Computed values

| compound | space group | system | functional | remark | result | experimental value |
|---|---|---|---|---|---|---|
| MnP-type palladium monosilicide | Pnma, No. 62 | biaxially strained by -1% in the (001) plane | LDA | - | V/N 14.2 Å^3/atom | unstrained PdSi (Pnma): volume 14.51 Å³/atom (diffraction) |
| cesium platinide (Cs₂Pt) | Fm3̄m, No. 225 | - | HSE | - | calculated minimum direct band gap 2.258 eV | - |
| Hf₃GeO₈ | I4̄2m, No. 121 | - | GGA-PBEsol | - | V/N 10.7 Å^3/atom | - |
| SnGe₂Pb₂ | Cm, No. 8 | - | r²SCAN | - | D_calc 6.996 g/cm³; avg. NN distance rNN 2.660 Å; lattice parameter along the a axis 14.88 Å; b-axis lattice constant 4.400 Å; lattice constant c 11.17 Å; β angle of the conventional unit cell 118.3 degrees | - |
| Pb5S2Se3 | R3m | - | GGA-PBEsol | - | hole effective mass mh* harmonically averaged over directions 0.591 m_e | - |
| KScS₂ | P3̄m1, No. 164 | - | r²SCAN | - | heat of formation -2.03 eV/atom | - |
| Lu₂NbBiO₈ | C2, No. 5 | - | SevenNet-0 (machine-learned potential) | - | V/N 12.6 Å^3/atom | - |
| NaO | P42/mnm | - | PET-MAD-S 1.6+D3(BJ) (machine-learned potential) | doubtful: it relaxed to a cell whose proportions differ from the given one's by over 8% | V/N 13.9 Å^3/atom | NaO (P-62m): volume 12.40 Å³/atom (diffraction) |